Simulation summary

## CdZnSe2 (P-4m2)
r²SCAN+D3(BJ)-ATM results
remark: without LO-TO splitting
highest Γ-point phonon frequency: 202 1/cm

## Al4Se3S (No. 156)
PBE+D3(BJ) results
remark: without LO-TO splitting
highest Γ-point phonon frequency: 471 1/cm

## hexagonal Rb3Sb (P63/mmc)
r2SCAN meta-GGA results
remark: without LO-TO splitting
highest Γ-point phonon frequency: 93 1/cm

## Ti5CN4 (No. 12)
MACE-MPA-0 (machine-learned potential) results
remark: without LO-TO splitting
highest Γ-point phonon frequency: 632 1/cm

## Ti2Sc2O7 (No. 12), +0.75% uniaxial strain along [100]
DFT (PBEsol) results
remark: without LO-TO splitting
highest Γ-point phonon frequency: 865 1/cm

## SiGe (No. 8), at 1 GPa
DFT (PBEsol) results
remark: without LO-TO splitting
highest Γ-point phonon frequency: 482 1/cm
experiment: Si0.5Ge0.5 (diamond-type random alloy, Fd-3m): highest zone-centre phonon 490 cm⁻¹ (film, 300 K, Raman scattering)

## FeSi-type RuSi
DFT (PBE) results
remark: without LO-TO splitting
highest Γ-point phonon frequency: 433 1/cm

## Ge5Si (P-3m1), -2% biaxial strain in the (0001) plane
DFT (PBEsol) results
remark: without LO-TO splitting
highest Γ-point phonon frequency: 402 1/cm

## rock-salt TiN, +2% uniaxial strain along [001]
DFT-LDA results
remark: without LO-TO splitting
highest Γ-point phonon frequency: 560 1/cm

## wurtzite InN (No. 186)
PBE+D3 results
remark: without LO-TO splitting
highest Γ-point phonon frequency: 558 1/cm
experiment: InN (F-43m): highest zone-centre phonon 457 cm⁻¹ (film, Raman scattering)

## GaS (No. 160)
PBE+D3(BJ) results
remark: without LO-TO splitting
highest Γ-point phonon frequency: 359 1/cm
experiment: GaS (3-layer polytype, R3m): highest zone-centre phonon 358.7 cm⁻¹ (nanostructure, Raman)

## Ni4Cd3Si3 (Pm)
SevenNet-l3i5 (machine-learned potential) results
remark: without LO-TO splitting
highest Γ-point phonon frequency: 390 1/cm

## In3BN4 (Pm)
PET-OMAD-S (machine-learned potential) results
remark: without LO-TO splitting
highest Γ-point phonon frequency: 994 1/cm

## buetschliite (CaK2C2O6), -1.5% biaxial strain in the (0001) plane, other dimensions held
DFT (PBE) results
remark: without LO-TO splitting
highest Γ-point phonon frequency: 1400 1/cm
experiment: unstrained CaK2C2O6 (R-3m): highest zone-centre phonon 1401 cm⁻¹ (Raman spectroscopy)

## Pd2SrAs2 (No. 139)
DFT-LDA results
remark: without LO-TO splitting
highest Γ-point phonon frequency: 220 1/cm

## AlCuO2 (No. 99)
DFT (PBEsol) results
remark: without LO-TO splitting
highest Γ-point phonon frequency: 830 1/cm
experiment: AlCuO2 (delafossite, R-3m): highest zone-centre phonon 767 cm⁻¹ (powder, Raman spectroscopy)

## WSSe, nanosheet, +1% uniaxial strain in its plane, at right angles to a shortest lattice vector
DFT (PBEsol) results
remark: without LO-TO splitting
highest Γ-point phonon frequency: 405 1/cm

## antifluorite PbMg2
r2SCAN meta-GGA results
remark: without LO-TO splitting
highest Γ-point phonon frequency: 216 1/cm

## Mg2STe (No. 115)
PET-OMat-S (machine-learned potential) results
remark: without LO-TO splitting
highest Γ-point phonon frequency: 292 1/cm

## SnGeO4 (No. 65), +3.6% shear strain between [001] and [010]
MACE-MPA-0 (machine-learned potential) results
remark: without LO-TO splitting
highest Γ-point phonon frequency: 734 1/cm

## Zr2SrBaO6 (No. 25)
DFT (PBEsol) results
remark: without LO-TO splitting
highest Γ-point phonon frequency: 752 1/cm

## Nb3HfC2N2 (No. 187)
MACE-MPA-0 (machine-learned potential) results
remark: without LO-TO splitting
highest Γ-point phonon frequency: 602 1/cm

## In3ScO6 (No. 146)
DFT (PBE) results
remark: without LO-TO splitting
highest Γ-point phonon frequency: 582 1/cm

## cubic GaP, on the lattice of AlP
r2SCAN meta-GGA results
remark: without LO-TO splitting
highest Γ-point phonon frequency: 353 1/cm
experiment: unstrained GaP (zinc blende, F-43m): highest zone-centre phonon 367 cm⁻¹ (Raman spectroscopy)

## SnHfS4 (No. 10)
PBE+D3(BJ) results
remark: without LO-TO splitting
highest Γ-point phonon frequency: 325 1/cm

## Al2Ti4CP (No. 164)
MACE-MPA-0 (machine-learned potential) results
remark: without LO-TO splitting
highest Γ-point phonon frequency: 509 1/cm

## gamma-CuBr, +3% biaxial strain in the (001) plane, other dimensions held
DFT (PBEsol) results
remark: without LO-TO splitting
highest Γ-point phonon frequency: 119 1/cm
experiment: unstrained CuBr (F-43m): highest zone-centre phonon 135 cm⁻¹ (77 K, inelastic neutron scattering)

## NiCoGe4 (No. 166)
DFT-LDA results
remark: without LO-TO splitting
highest Γ-point phonon frequency: 247 1/cm

## rock-salt CdS
DFT (PBEsol) results
remark: without LO-TO splitting
highest Γ-point phonon frequency: 143 1/cm
experiment: CdS (F-43m): highest zone-centre phonon 246 cm⁻¹ (film, 4.1 nm, 100 K, in situ resonant Raman)

## Sn8AuPd (No. 21)
PET-MAD-S 1.6 (machine-learned potential) results
remark: without LO-TO splitting
highest Γ-point phonon frequency: 141 1/cm

## In8P6AsSb (Cm)
PET-MAD-S 1.6 (machine-learned potential) results
remark: without LO-TO splitting
highest Γ-point phonon frequency: 327 1/cm

## CaLu2S4 (No. 227)
DFT (PBE) results
remark: without LO-TO splitting
highest Γ-point phonon frequency: 327 1/cm